First-principles data

We ran LDA on CdCsO4TiTl in #82 and found that its volume is 17.9 Å³ per atom. We ran SevenNet-l3i5 (machine-learned potential) on Ba2S3Y in #12 and found that its volume is 28.6 Å³ per atom. When Cd3SeSn2Te4 in #139 is calculated with GGA-PBEsol, the volume is 27.7 Å³ per atom. We ran r²SCAN on Ge2Hf3Ni2Si2Zr in #8 and found that its volume is 15.9 Å³ per atom. Measurements on BiFeO3 (R3c) find a volume of 12.36 Å³/atom (296 K, diffraction). When BiFeO3 in #167 is calculated with MACE-MPA-0 (machine-learned potential), the volume is 12.4 Å³ per atom. When Ti2MoPt in P4/mmm is calculated with EAM (force field), the volume is 16.4 Å³ per atom. We ran r²SCAN on F8Mg2NiZn in #2 and found that its volume is 11.0 Å³ per atom. When AsCoNdO in #129 is calculated with GGA-PBEsol, the volume is 15.4 Å³ per atom.